At the r2SCAN level, beta-NaSn shows a κph,a (300 K, r2SCAN BTE) of 0.43 W/m·K, a lattice thermal cond. κ_latt ∥ b (T = 300 K, r2SCAN, Boltzmann eq.) of 0.43 W/m·K, a phonon thermal conductivity along the c axis at 300 K from r2SCAN Boltzmann transport calculations of 0.35 W/m·K, a phonon mean-free-path at a normalised accumulated thermal conductivity of 0.5 at 300 K (Peierls–Boltzmann equation, r²SCAN) of 9.8 nm, a lattice contribution to the thermal conductivity at 300 K (directional average, single isotope per element, r2SCAN + BTE) of 0.40 W/m·K and a fractional four-phonon contribution to the inverse lifetime of heat-carrying phonons at 300 K from Boltzmann transport theory at the r2SCAN level of 12.8 %. At the r2SCAN level, Ba4Ga3Si in Pmm2 shows a ΔHf of -0.47 eV atom⁻¹. According to phonons at Γ and the response to a field (r²SCAN+rVV10), CdGaSbS in R3m has a static dielectric constant εs (AMSET input) of 12.2 and an effective POP energy of 31 meV. According to r2SCAN, MoNb₂Ti₃ in P2₁/m, no. 11 has a magnetic moment per atom of 0.00 μ_B/atom. According to r²SCAN's bands fitted to HSE06's (with spin-orbit coupling), Cu₂RbTaTe₄ in Ama2, no. 40 has an E_CBM − E_VBM of the bands used (HSE06+SOC) of 1.70 eV. According to phonons at Γ and the response to a field (r²SCAN+rVV10), La2GeCl2 in P-3m1 (temperature: 900, bands: hse06, carriers: electrons, doping: 19) has a static dielectric constant εs (AMSET input) of 24.1 and an effective POP energy of 25 meV. At the r²SCAN+rVV10 level, Ag₄Au₃Ga in I4/mmm, no. 139 shows a ρ of 13.44 g/cc, an energy relative to the most stable decomposition products of 36 meV atom⁻¹, a cohesive energy of the solid of 3.46 eV atom⁻¹ and a DOS(EF) of 0.23 per eV per atom. According to r²SCAN+rVV10, LiAu2Ga2 in Pmmn has a magnetic moment per atom of 0.00 μ_B/atom. At the HSE06 level, double perovskite La₂MgMnO₆ shows a theoretical bandgap energy of 4.10 eV. At the a photodiode's simulation (drift-diffusion, with HSE06's gap and AMSET on r²SCAN's bands) level, CrHg₃O₆ in P1̄, no. 2 shows a photodiode f_3dB of 0.67 GHz, a bandwidth-efficiency product of 0.67 GHz, a photocurrent density at saturation of 43.7 A/cm² and a photodiode quantum efficiency (QE) at 355 nm of 100 %. According to r2SCAN, BiInTe2 in R-3m has a ρ of 7.14 g/cc, an energy relative to the most stable decomposition products of 61 meV atom⁻¹, a cohesive energy of the solid of 2.59 eV atom⁻¹ and a DOS(EF) of 0.01 per eV per atom. According to r²SCAN+rVV10, Bi₃S₆Y in P2₁/m, no. 11 has a ΔHf of -0.93 eV atom⁻¹. According to r2SCAN, Ge₂Nd₂Zn₁₅(112̄0) in R3̄m, no. 166 has a γ_surf of 0.91 J/m^2. According to r2SCAN, Cd₃Tm₅ in P6₃/mcm, no. 193 has an atomic volume of 26.6 Å³ per atom. According to r²SCANh, GeO₆Se₂ in P2₁/c, no. 14 has an ε∞ of 3.19, a lowest zone-center optical phonon frequency of 79 1/cm and a highest Γ-point phonon frequency including LO–TO splitting of 886 1/cm. According to r²SCAN+rVV10, Li3VSe4 in P-43m has a shear modulus of 5 GPa and an elastic modulus (E) of 12 GPa. According to HSE06, Ca₂N₂Pt in Immm, no. 71 has a m*_DOS,h (HSE06) of 2.10 m0, a Nv*K* for holes (HSE06) of 5.0, a minimum effective mass of holes over all directions at the HSE06 level of 0.44 m0, a largest principal hole effective mass (HSE06) of 2.13 m0, a smallest HSE06-calculated vertical energy distance from the hole band to the next band near the VB edge of 1.30 eV and an assured valence-band Fermi surface complexity factor Nv*K* from HSE06 of 1.2. According to HSE06, on the structure from r²SCAN, beta-F₃Y has an electronic contribution to the relative permittivity at the HSE06 level of 2.47. Experimentally, it has an electronic permittivity of 2.453 (along c, 295 K, polarized infrared reflectance). According to r2SCAN, AsAuSr in P6₃/mmc, no. 194 has an atomic volume of 24.8 Å³ per atom. At the r²SCAN+rVV10 level, Ag₂CdSiTe₄ in I4̄, no. 82 (temperature: 300) shows a highest principal lattice thermal conductivity (LTC) at 300 K from an r2SCAN phonon BTE calculation of 0.79 W/m·K, a lattice contribution to the thermal conductivity at 300 K (directional average, single isotope per element, r2SCAN + BTE) of 0.78 W/m·K, a fractional four-phonon contribution to the inverse lifetime of heat-carrying phonons at 300 K from Boltzmann transport theory at the r2SCAN level of 30.0 %, a phonon mean-free-path at a normalised accumulated thermal conductivity of 0.5 at 300 K (Peierls–Boltzmann equation, r²SCAN) of 37.5 nm, a κph,a (300 K, r2SCAN BTE) of 0.79 W/m·K and a lattice thermal cond. κ_latt ∥ b (T = 300 K, r2SCAN, Boltzmann eq.) of 0.79 W/m·K. According to Ziman's formula (on r²SCAN's electron-phonon coupling, with PBEsol's spin-orbit correction), Pt3Se4 in R-3m has a r2SCAN phonon-limited temperature coefficient of resistivity α at 300 K with any correction for spin-orbit coupling of 0.354 % per K. According to HSE06+D3, Sn5Te4S in R3m has an atomic volume of 28.6 Å³ per atom. At the r2SCAN level, Re₂Tc in R3̄m, no. 166 shows a ΔHf of 0.01 eV atom⁻¹. According to r2SCAN, cubic CTi₂(311) has a γ_surf of 2.63 J/m^2. According to r2SCAN, Ga₆Li₅(021) in Cmmm, no. 65 has a work function φ of 3.20 eV. According to r2SCAN, Cd₂OSe in I4̄2d, no. 122 has an atomic volume of 21.6 Å³ per atom. According to r2SCAN, C15 Zn₂Zr has a magnetic moment per atom of 0.37 μ_B/atom. In the lab, it shows a saturation moment per atom of 0.04 μB (0 K, sample A). According to r²SCAN+rVV10, Cl₃KMn(111) in Pnma, no. 62 has a γ_surf of 0.36 J/m^2. According to HSE06, Ag2CdGeTe4 in Pc has an atomic volume of 32.5 Å³ per atom. According to r²SCAN+rVV10, CaHIO(101̄1) in P6₃mc, no. 186 (remark: perhaps lowered by a distortion) has a γ_surf of 0.46 J/m^2. According to Boltzmann equation in r²SCAN+rVV10, MgZnS2 in P-4m2 has an off-diagonal share of the lattice thermal conductivity at 300 K from r2SCAN Boltzmann transport of 1.00 %, a r2SCAN Boltzmann-transport lattice thermal conductivity anisotropy (highest/lowest direction) at 300 K of 1.24, a κ_lat along the lowest-conductivity axis (T = 300 K, BTE, r²SCAN) of 15.45 W/m·K, a mean ratio of phonon line width to phonon frequency at 300 K (DFT-BTE, r2SCAN) of 1.00 % and a mean phonon thermal conductivity κph at 300 K calculated using r2SCAN with van der Waals corrections of 17.9 W/m·K. According to r²SCAN, with independent particles, Bi₂Pd₃Sr in C2/m, no. 12 has a k_film(193 nm) of 1.76, a film refractive index at 193 nm of 1.47 and a thickness giving an optical density (OD) of 3 at a wavelength of 193 nm of 62 nm.